When AgCuAl2Te4 [I-42m] is calculated with HSE, the ΔEf is -0.48 eV atom⁻¹.

We ran HSE on Ruddlesden-Popper Sr3Fe2O6 (+3% shear deformation between [001] and [110]) (remark: not the ground state; doubtful) and found that its computed band gap is 1.26 eV.

We ran HISS on trigonal BaCoAsO6 [P312] and found that its average volume per atom is 13.1 Å³ per atom.

We ran LDA on TlSe-type InGaSe2 and found that its average volume per atom is 23.8 Å³ per atom.

When MoSi2-type Au2Al [I4/mmm] (-0.8% uniaxial strain along [110]) is calculated with OFR2, the D(E) averaged from about 0.2 eV below to about 0.2 eV above EF is 0.234 states/eV per atom, the avg. Fermi velocity vF is 11.68 10⁵ m/s, the E_strain is 0.332 meV atom⁻¹ and the axial stress under uniaxial loading (tensile positive) is -0.868 GPa.

We ran GGA-PBEsol on monoclinic K2CaIBr3 [Cm] (remark: doubtful) and found that its harmonic mean of the directional hole effective masses is 1.258 m_0.

We ran r²SCAN on rhombohedral CdIn2SnO6 [R3] and found that its ΔEf is -1.73 eV atom⁻¹.

We ran HSE on trigonal Pb3S2Se [P-3m1] and found that its computed band gap is 0.71 eV.

When ScPtCd [I4mm] (on the lattice of ScPtAu) is calculated with r²SCAN, the average nearest-neighbour interatomic distance is 2.777 Å and the mean distance between the cadmium site and the 10 closest atoms is 2.895 Å.

When cubic Rb2AgIrF6 [Fm-3m] is calculated with GGA-PBEsol (remark: without LO-TO splitting), the highest optical phonon frequency at Γ is 533 cm^-1.

We ran HISS+SOC on monoclinic In3GaSeS3 [Pm] and found that its computed band gap is 2.96 eV.

We ran MACE-MPA-0 (machine-learned potential) on monoclinic Ba3Zn2P4 [C2/m] and found that its ΔEf is -0.83 eV atom⁻¹.

When tetragonal Ta2Ru [I4/mmm] is calculated with GGA-PBEsol, the D(E) averaged from about 0.2 eV below to about 0.2 eV above EF is 0.862 states/eV per atom, the avg. Fermi velocity vF is 3.968 10⁵ m/s, the Drude plasma energy ħω_p averaged over directions is 5.800 eV, the basal-plane Drude plasma energy ħω_p is 6.189 eV, the c-axis unscreened plasma energy is 4.932 eV and the orientation-averaged ρλ product is 7.951 10⁻¹⁶ Ω m².

We ran PET-OMat-S (machine-learned potential) on hexagonal Mo4GaGeC2 [P-6m2] and found that its second-order elastic constant C44 is 115.2 GPa, its Poisson's ratio (Voigt–Reuss–Hill average) is 0.320, its longitudinal acoustic velocity (polycrystalline average) is 5.928 km s⁻¹, its vt (polycrystal) is 3.049 km s⁻¹ and its Debye temperature ΘD from the average sound velocity is 427.8 K.

We ran HSE on Nb4Mn [I4/m] and found that its average volume per atom is 16.5 Å³ per atom.

We ran HSEsol+SOC on monoclinic Lu2InSn3O6 [C2/m] (-3% isotropic strain within the (010) plane) and found that its D(E) averaged from about 0.4 eV below to about 0.4 eV above EF is 0.108 states/eV per atom and its mean in-plane normal stress in the tension-positive convention is -7.555 GPa.

When rhombohedral Ca2NBr [R3m] is calculated with evGW0@PBEsol, the computed band gap is 3.55 eV.

We ran HSE on orthorhombic LiGaSeS [I212121] and found that its computed direct gap Eg,dir is 3.658 eV.

When tetragonal CsIn4Br5 [I4/m] is calculated with rev-vdW-DF2 (remark: doubtful: it includes the strain energy of another functional's geometry), the ΔEf is -1.06 eV atom⁻¹.

We ran LDA on cubic Zr2NiAg [Fm-3m] and found that its ΔEf is -0.12 eV atom⁻¹.

We ran GGA-PBEsol on orthorhombic Mg2SiO4 [Cmc21] (5 GPa) (remark: without LO-TO splitting) and found that its highest optical phonon frequency at Γ is 897 cm^-1. In the lab, Mg2SiO4 (spinel, Fd-3m) at ambient pressure shows a highest zone-centre phonon of 837 cm⁻¹ (powder, micro-Raman).

We ran PET-OMAD-S (machine-learned potential) on TaVC2 [Pmmn] and found that its ΔEf is -0.58 eV atom⁻¹.

We ran GGA-PBEsol on orthorhombic WAlO4 [Cmmm] and found that its frequency of the lowest Γ-point optical mode (negative values denote imaginary frequencies) is 150.1 cm^-1.

When tetragonal Mg4RhNi [I422] is calculated with PET-OMat-S (machine-learned potential), the B0 is 61 GPa.

We ran PET-OMat-S+D3(BJ) (machine-learned potential) on trigonal HgAlSI [P3m1] and found that its average volume per atom is 29.1 Å³ per atom.

We ran PBEsol+SOC on tetragonal La2Mn2O3Se2 [I4/mmm] and found that its highest spin magnetic moment among all atomic sites is 4.136 μB and its maximum magnitude of the site-projected orbital moment is 0.002 μB. As measured, it has an ordered moment of 4.223 μB (for Mn, 12 K, time-of-flight neutron powder diffraction).

When Pb6S5Te [C2/m] is calculated with rev-vdW-DF2, the ΔEf is -0.66 eV atom⁻¹.

When tetragonal GeSi4C5 [I-4] is calculated with HSE, the computed band gap is 2.34 eV.

We ran AM05 on Cu2CrScO4 [C2/m] and found that its magnetic moment is 0.00 μ_B/atom.

We ran HSE on tetragonal Ru2AuAl3 [P4/mmm] and found that its D(E) averaged from about 0.2 eV below to about 0.2 eV above EF is 0.171 states/eV per atom.

We ran r²SCAN on Au4Se4Br3F [P1] and found that its ΔEf is -0.32 eV atom⁻¹.

When MnRh2Ga [Fm-3m] (+1.5% uniaxial strain along [001], other dimensions held) is calculated with HSE, the computed band gap is 0.00 eV.